Calculated properties

According to r2SCAN, Zr substituting for Ti (site 1 of 2) in Ba4Ti3O10 (Fmm2) (1 in 6) has a ΔE_sub of -0.85 eV.

At the PBEsol level, triclinic SbAsN2O2 (P1, No. 1) shows a compression modulus of 28 GPa.

At the PBEsol level, orthorhombic titanium ruthenium antimonide (Ti5Ru6Sb) (Immm, No. 71) shows a mean density of states in a window of roughly ±0.4 eV centred on EF of 0.555 states/eV per atom, an isotropic shear modulus μ (Hill approximation) of 119.4 GPa, an aggregate Young's modulus Y (VRH) of 306.1 GPa, an isotropic Poisson ratio (VRH) of 0.282, a polycrystalline longitudinal sound velocity of 6.513 km/s and a polycrystalline shear wave velocity of 3.588 km/s.

According to HSE06, V(In)^{×} (site 3 of 3) in tetragonal intermetallic Pd4AuIn3 (P4/mmm, No. 123) (simulation box of 32 atoms) has a mean density of states in a window of roughly ±0.4 eV centred on EF of 0.313 states/eV per atom.

At the HSE06 level, a tetragonal intermetallic SrSc4Ni5(110) slab (P4/mmm, No. 123) (slab thickness = 6.8 Å) (remark: doubtful: it includes the strain energy of another functional's geometry) shows a surface energy per unit area of 1.10 J/m^2.

At the HSE06 level, cubic nickel germanate (Fd-3m, No. 227) shows an a-axis length of 8.230 Å. As measured, Ni2GeO4 (Fd-3m) has a = 8.231 Å (spinel).

According to r2SCAN+SOC, NbAuAl (P-6m2) has a mean density of states in a window of roughly ±0.4 eV centred on EF of 0.581 states/eV per atom.

At the HSE06 level, a (110) film of MgRu2Al3 (about 9 Å thick (on the ordered crystal's own axes)) shows an E_vac − EF of 4.42 eV.

According to r2SCAN+rVV10, V(Mg)^{×} in trigonal intermetallic Mg3Y3IrPt2 (P31m, No. 157) (simulation box of 27 atoms) has a mean density of states in a window of roughly ±0.4 eV centred on EF of 0.597 states/eV per atom.

According to HSE06, H(i)^{×} in orthorhombic ordered Hf0.5Ti0.5GeO4 (Imm2, No. 44) (24-site supercell, all Δμ = 0 relative to the elemental phases) (remark: doubtful: it includes the strain energy of another functional's geometry) has an energy of formation of 0.48 eV.

At the PBEsol level, a neutral Sc-on-In antisite in ScIr2In (Fm-3m) (32-atom cell, from the pure elements) shows an energy of formation of -1.57 eV.

According to r2SCAN+D3(BJ), I(Te) (site 3 of 6) in monoclinic ordered W0.5Mo0.5S0.5Te1.5 (Pm, No. 6) (1 in every 12 substituted) has an a-axis length of 6.254 Å, a lattice constant b of 3.401 Å, a lattice parameter c of 13.75 Å, an avg. dopant–NN distance (3 neighbors) of 2.718 Å and a relative change in volume per atom of 0.387 %.

According to r2SCAN, trigonal intermetallic La6TiNbBi10 (P-31m, No. 162) has a crystal density of 9.412 g/cm3, a mean distance to the closest neighbouring atom of 3.132 Å, an a-axis length of 9.835 Å, a lattice parameter c of 6.453 Å, an average bond length from Ti to its 8 closest atoms of 3.025 Å and an average bond length from Nb to its 8 closest atoms of 3.033 Å.

According to LDA, Fe(Ga) (site 5 of 5) in monoclinic ordered Sc0.125Ga0.625Al0.25N (Cm, No. 8) (1 in every 10 substituted) has a net spin magnetic moment per cell of 5 Bohr magnetons and a maximum atom-resolved spin moment of 3.914 Bohr magnetons.

According to PBEsol, SrRuNiO6 (P312) has a mean density of states in a window of roughly ±0.4 eV centred on EF of 0.493 states/eV per atom, a near-EF spin polarization of 33.34 % and a maximum atom-resolved spin moment of 0.929 Bohr magnetons.

According to rMS-RPBEl, a sheet of Hf2TaS3Te3 (Cm) (2 layers) (remark: doubtful) has an E_vac − EF of 4.54 eV.

At the HSE06 level, trigonal intermetallic Cu8In3Sn (P3m1, No. 156) shows a mean density of states in a window of roughly ±0.4 eV centred on EF of 0.215 states/eV per atom.

According to HSE06, ScAgGa (P31m) has a mean density of states in a window of roughly ±0.4 eV centred on EF of 0.323 states/eV per atom.

According to PBEsol, Ru(Zn)^{×} (site 4 of 4) in tetragonal intermetallic Ru2CuZn9 (P4/mmm, No. 123) (simulation box of 48 atoms) has a mean density of states in a window of roughly ±0.4 eV centred on EF of 0.465 states/eV per atom.

According to HSE06, a rhombohedral ordered CdS0.4Se0.6(11-20) slab (R3m, No. 160) (slab thickness = 6.3 Å) has an E_vac − E_CBM of 3.81 eV.

According to r2SCAN, V(Rh)^{×} in tetragonal intermetallic RhPtNiAl3 (P4mm, No. 99) (simulation box of 24 atoms) has a mean radial displacement of the defect's first coordination shell (positive outward) of -0.059 Å and a max. displacement of host atoms of 0.061 Å.

According to PBEsol, tetragonal barium cobalt arsenide (BaCo6As4) (I4/mmm, No. 139) has a formation enthalpy of -0.40 eV/atom.

According to PBEsol, orthorhombic cesium rubidium magnesium arsenide (CsRb2Mg12As9) (Cmmm, No. 65) has an average electron effective mass of 0.35 m_e.

According to HSE06, tetragonal cesium hydrosulfide (I4/m, No. 87) has an a-axis length of 8.366 Å, a lattice parameter c of 9.222 Å, a crystal density of 3.416 g/cm3, a mean distance to the closest neighbouring atom of 1.987 Å and a shortest interatomic distance d_min of 1.347 Å. In experiments on it, a = 8.202, c = 9.024 Å (powder diffraction).